First-principles data

## diamond cubic Sn
GGA-PBE results
V/N: 37 Å³/atom
lab value: volume 34.19 Å³/atom (diffraction)

## IrNiSi2 [Pmm2, orthorhombic]
PET-OMat-S (machine-learned potential) results
V/N: 13 Å³/atom

## rock-salt AlAs
GGA-PBE results
V/N: 19 Å³/atom
lab value: AlAs (F-43m): volume 22.67 Å³/atom (diffraction)

## SiPBr [Ima2, orthorhombic], +1% uniaxial strain along [001]
PET-OMAD-S+D3(BJ) (machine-learned potential) results
V/N: 24 Å³/atom

## BaSrTi2O6 [P4/mmm, tetragonal]
rigid-ion Morse (force field) results
V/N: 12 Å³/atom

## beta-MgPd3
GGA-PBEsol results
V/N: 15 Å³/atom

## Si2CGe [P3m1, trigonal], at 16 GPa
GGA-PBEsol results
V/N: 13 Å³/atom

## Bi2Te3 [R-3m], +2% biaxial strain in the (0001) plane
PBE+D3(BJ) results
V/N: 34 Å³/atom
lab value: unstrained Bi2Te3 (R-3m): volume 33.87 Å³/atom (diffraction)

## HfTa2ZrSi4 [Pmm2], +2% biaxial strain in the (001) plane
DFT-LDA results
V/N: 17 Å³/atom

## SrY2SnO6 [R32, rhombohedral]
GGA-PBE results
V/N: 16 Å³/atom

## cotunnite (PbCl2) [Pnma]
GGA-PBEsol results
V/N: 26 Å³/atom
lab value: volume 25.91 Å³/atom (diffraction)

## TlPbI3 [Pm-3m, cubic]
MS2 results
V/N: 48 Å³/atom
lab value: TlPbI3 (Cmcm): volume 40.81 Å³/atom (diffraction)

## δ-GaSe [P6_3mc, hexagonal], +1.2% biaxial strain in the (0001) plane
PBE+D3(BJ) results
V/N: 25 Å³/atom
lab value: unstrained GaSe (P63mc): volume 24.41 Å³/atom (diffraction)

## RuCoZr2Si8 [P2/m, monoclinic], at 2.5 GPa
GGA-PBE results
V/N: 16 Å³/atom

## MoAs2 [C2/m, monoclinic]
r²SCAN results
V/N: 17 Å³/atom
lab value: MoAs2 (C2): volume 16.77 Å³/atom (diffraction)

## ordered GaTe0.5S0.5 [R-3m, rhombohedral]
DFT-LDA results
V/N: 21 Å³/atom

## Ge2SSe [Pmn21]
rVV10 results
V/N: 24 Å³/atom

## Bi3TiAl2O9 [P4/mmm, tetragonal], at 8 GPa
MACE-MPA-0 (machine-learned potential) results
V/N: 11 Å³/atom

## GeSi2O6 [C222, orthorhombic]
r²SCAN results
V/N: 15 Å³/atom

## NbWSe3Te [P3m1, trigonal], -3% biaxial strain in the (0001) plane
PBE+D3(BJ) results
V/N: 21 Å³/atom

## Mg4MnO6 [R-3c, rhombohedral]
PBE+U results
V/N: 10 Å³/atom

## TiTaNbN3 [C2, monoclinic]
GGA-PBEsol results
V/N: 10 Å³/atom

## Sn3PbSe2Te2 [I4/mmm, tetragonal], +1.5% biaxial strain in the (001) plane
optB88-vdW results
V/N: 33 Å³/atom

## CoNi2Cu [R3m, rhombohedral], -1.2% uniaxial strain along [11-20]
EAM (force field) results
V/N: 11 Å³/atom

## WMo3S3Se5 [P3m1], +1.5% biaxial strain in the (0001) plane
PBE+D3(BJ) results
V/N: 19 Å³/atom

## Mg3Y2Sb4 [P-43m]
GGA-PBE results
V/N: 36 Å³/atom

## HfZrS3Se [P3m1, trigonal]
MACE-MPA-0+D3(BJ) (machine-learned potential) results
V/N: 22 Å³/atom

## SnSi5Ge6 [Cm, monoclinic], +0.5% uniaxial strain along [010]
MACE-MPA-0 (machine-learned potential) results
V/N: 23 Å³/atom

## Co2PtNiSi4 [Pm], +2% biaxial strain in the (010) plane
GFN1-xTB (tight binding) results
remark: doubtful: it relaxed to a cell whose proportions differ from the given one's by over 8%
V/N: 14 Å³/atom

## Cs2BiSbO4 [C2]
GGA-PBE results
V/N: 26 Å³/atom

## V2CO [R-3m, rhombohedral], -3% biaxial strain in the (0001) plane
GGA-PBE results
V/N: 9 Å³/atom

## TaWCSi [R3m, rhombohedral]
DFT-LDA results
V/N: 13 Å³/atom